Simulation summary

At the r2SCAN with spin-orbit coupling level, Cu2CdSiTe2Se2 [C2, No. 5] shows a r2SCAN valence-band split-off energy of 0.297 eV, a VBM spin splitting (r2SCAN) of 6 meV, a r²SCAN linear spin-splitting constant α_VBM of 0.46 eV Å, a Rashba-like share of the spin pattern at the top of the valence band (r2SCAN meta-GGA) of 54 % and a r2SCAN share of the spin texture along one axis near the VBM of 99 %.
According to AMSET without the carriers' screening of phonons (r2SCAN's bands fitted to HSE06's, with spin-orbit coupling), shirokshinite (KNaMg2Si4O10F2) has a polar optical phonon (POP) fraction of intrinsic electron scattering at 600 K of 98 %, an AMSET peak σS² along the most favourable axis divided by σS² along the least favourable axis at equal n-type doping and 600 K of 1.5, an n-type PF_max at 600 K (AMSET, best axis) of 1.2 μW/(cm K²), an electrical conductivity at an electron concentration of 10¹⁹ cm⁻³ and 600 K (AMSET) of 8 S/cm and an electron mobility at n = 10¹⁹ cm⁻³ and 600 K (AMSET) of 5 cm²/Vs.
According to isotropic Eliashberg theory in r2SCAN, Ti4GaC3 [P63/mmc, No. 194] has an isotropic Eliashberg T_c of 0.0 K.
According to HSE06 hybrid DFT, chalcopyrite MgSnAs2 has a calculated energy band gap of 1.24 eV.
At the r2SCAN+D4 level, cubic MoF6 [Im-3m] shows a mass per unit volume of 2.66 g/cm^3 and a decomposition energy ΔE_d (compound minus competing phases) of 34 meV atom⁻¹. As measured, it has a density of 2.88 g/cm³ (cubic, 278 K).
At the r2SCAN meta-GGA level, Sc2RuZn3 [P63/mmc] shows a bulk modulus of 116 GPa.
According to HSE06, with r2SCAN's spin-orbit correction, LuScN2 [R-3m] has a calculated absorber energy bandgap (E_g) in the photodiode of 0.81 eV.
According to r2SCAN meta-GGA, RbEr2Cu3S5 [Cmcm, No. 63] has a mass per unit volume of 5.78 g/cm^3 and a decomposition energy ΔE_d (compound minus competing phases) of -5 meV atom⁻¹.
At the r2SCAN's bands fitted to HSE06's (with spin-orbit coupling) level, MgCdSeS [P3m1, No. 156] shows a bandgap of the input band structure (HSE06 with SOC) of 2.26 eV.
According to HSE06 hybrid DFT, CaW2O6 [Imma, No. 74] (spin-restricted) has a ΔE_f of -2.30 eV/atom.
According to r2SCAN meta-GGA, the (201) face of holmium nickel oxide [Pnma, No. 62] has a surface energy of 1.60 J/m^2.
According to r2SCAN+U, cobalt ludwigite (Co3O2(BO3)) has a mean atomic volume of 9.2 Å³/atom. Experiment gives it a volume of 9.47 Å³/atom (diffraction).
At the AMSET (on r2SCAN's bands) level, Ag2ZnSiO4 [Pc, No. 7] (wavelength: 450, thickness: 600, diameter: 10, bias: 0.5, gap: HSE06, bands: semilocal) shows a photodiode electron mobility μ_n of 50.6 cm²/Vs and a hole mobility in the photodiode of 1.1 cm²/Vs.
At the r2SCAN meta-GGA level, K2SnAs2S6 [P-3] shows a clamped-ion permittivity ε_∞ computed with the r2SCAN functional of 5.63.
At the DFT (PBEsol) level, barium digermanate [Cmce, No. 64] shows a mean atomic volume of 12.2 Å³/atom.
At the phonons at Γ and the response to a field (r2SCAN+rVV10) level, BaAu2S2 [I41/amd] shows an AMSET input static dielectric constant ε_0 of 13.1 and an effective polar optical phonon energy of 11 meV.
At the r2SCAN meta-GGA level, NiV3S6 [P-1] shows a mass per unit volume of 4.02 g/cm^3, a decomposition energy ΔE_d (compound minus competing phases) of 36 meV atom⁻¹, a cohesive energy E_c of 4.65 eV/atom and an electronic DOS g(E_F) of 0.47 per eV per atom.
At the r2SCAN+U level, NiTaO4 [I41md] shows a largest site-resolved magnetic moment of 1.17 Bohr magnetons, a J_s of 0.18 T and a ferromagnetic stabilization energy relative to the lowest competing magnetic order of 38 meV per magnetic atom.
At the r2SCAN+U level, NiTiTeO6 [P312] shows a bulk modulus of 150 GPa.
According to r2SCAN+rVV10, the (312) surface of Pr4SnBi2 [I-42d] has a surface energy of 1.02 J/m^2.
According to r2SCAN meta-GGA, Zr4TcZn3 [Im-3m, No. 229] has a ΔE_f of -0.34 eV/atom.
At the r2SCAN+rVV10, for the best-conducting or the mean polarisation level, NbFeGe [P-62m] (remark: above a zero of ε1 at 0.29 eV that is too damped to count) shows an E_pl of the lowest plasmon mode (best-conducting or average polarization) of 20.52 eV.
At the r2SCAN meta-GGA level, RbLaF4 [Pnma] shows a net magnetic moment μ of 0.00 μB/atom.
According to PBE0, X2-type Dy2SiO5 has a mass per unit volume of 6.70 g/cm^3 and a decomposition energy ΔE_d (compound minus competing phases) of -36 meV atom⁻¹.
At the r2SCAN meta-GGA level, the (01-18) face of Hf2ZrCo9 [R-3m, No. 166] shows a surface energy of 2.41 J/m^2.
At the r2SCAN meta-GGA level, ReAlGe [P4/nmm, No. 129] shows a G-modulus of 161 GPa and a Young's modulus of 383 GPa.
At the r2SCAN+rVV10 level, PaP2 [P4/nmm] shows a mean atomic volume of 19.4 Å³/atom.
According to Slack's formula on r2SCAN's elastic constants, Zn2GeO4 [R-3] has a lattice thermal conductivity estimated with the Slack equation at room temperature of 0.5 W/(m K).
At the r2SCAN meta-GGA level, ordered CaTe0.25Se0.75 [R3m, No. 160] shows a calculated smallest direct gap of 2.89 eV.
According to r2SCAN+rVV10, CaAu6Bi2 [P3m1, No. 156] has a net magnetic moment μ of 0.00 μB/atom.
According to HSEsol, Tl3AsSe4 [Pnma, No. 62] has a ΔE_f of -0.30 eV/atom.
At the Boltzmann equation in r2SCAN level, Zn2Ge2As3P [C2] shows a relative coherence contribution to the lattice thermal conductivity at room temperature (r2SCAN) of 0.47 %, a lattice thermal conductivity anisotropy ratio κ_max/κ_min at room temperature (BTE, r2SCAN) of 1.07, a lattice contribution to the thermal conductivity along the least conducting axis at room temperature, calculated by solving the BTE with the r²SCAN functional of 18.47 W/(m K), a mean relative phonon linewidth at room temperature (r2SCAN) of 0.8 % and an average lattice thermal conductivity at room temperature from the Boltzmann transport equation with r2SCAN of 19.16 W/(m K).